At the LDA+SOC level, MgCeSn intermetallic (No. 139) shows a density of states N(E) averaged over approximately E_F ± 0.2 eV of 3.332 states/eV per atom, a largest local magnetic moment (spin contribution) of 0.665 μ_B and a magnitude of the largest atomic orbital magnetic moment of 0.815 μ_B. Experiment gives MgCeSn (Pnma) an ordered moment of 1.45 μB (for Ce, 2 K, neutron powder diffraction). According to SevenNet-0 (machine-learned potential), CsRbAu2O4 (cesium rubidium gold oxide) (No. 38) (remark: without LO-TO splitting) has a highest optical phonon frequency at Γ of 549 cm⁻¹. According to GGA-PBEsol, BaCaRh2Ge2 (barium calcium rhodium germanide) (No. 99) has a lowest zone-centre optic mode frequency (negative when imaginary) of 86.82 cm⁻¹, a ρ_ph(300 K) in the ab plane of 66.25 μΩ cm, a c-axis resistivity due to electron-phonon scattering at 300 K of 45.55 μΩ cm, an EPC constant λ of 0.512 and an electron mean free path λ (300 K) of 4.168 nm. According to LDA, PdAgO2 (palladium silver oxide) (No. 166) has a density of states N(E) averaged over approximately E_F ± 0.2 eV of 0.697 states/eV per atom and a mean Fermi velocity ⟨v_F⟩ of 2.636 10⁵ m/s.